KAgCl2 (space group P-3m1, trigonal) | DFT (PBEsol) | mean electron effective mass: 0.37 electron masses
ordered MgCu2S1.5Te1.5 (space group P3m1, trigonal) | DFT (PBEsol) | density: 4.836 g/cm³ | mean distance to the nearest neighbour: 2.329 Å | lattice constant a: 3.892 Å | lattice constant c: 20.46 Å | mean distance from the Cu site to its 4 nearest neighbours: 2.428 Å
ZrNi2 (space group Fd-3m) | DFT (PBE) | volume: 14 Å³ per atom [measured: volume 13.84 Å³/atom (diffraction)]
SrPbZr2O6 (space group I4mm, tetragonal) | DFT (PBE) | mean electron effective mass: 0.46 electron masses
InSbPAs (space group Pmm2), +1.5% biaxial strain in the (010) plane | revTPSS | calculated band gap: 0.0 eV
CaNi4Al8 (space group I4/mmm, tetragonal) | DFT (PBE) | calculated gap between filled and empty bands at the mesh's k-points, which can be wider than the band gap (0 if under 0.1 eV): 0.00 eV
sulvanite-type Cu3TaSe4 (space group P-43m), +2.4% uniaxial strain along [111] | optB88-vdW | mean electron effective mass: 1.11 electron masses
ScTaAlAs (space group Pmmn, orthorhombic) | PET-OMAD-S (machine-learned potential) | formation energy: -0.4 eV per atom
AgP2TaSe6 (space group C2) | PBE+D3(BJ) | mean distance from the Ta site to its 6 nearest neighbours: 2.599 Å
alpha-CsPbI3 (space group Pm-3m, cubic) | r2SCAN meta-GGA | calculated smallest direct gap: 1.676 eV
LaYAl2O6 (space group P-3m1, trigonal) | GW (G₀W₀@PBE) | calculated smallest direct gap: 5.314 eV
Re3S4Se2, sheet | WC (remark: doubtful) | work function: 4.1 eV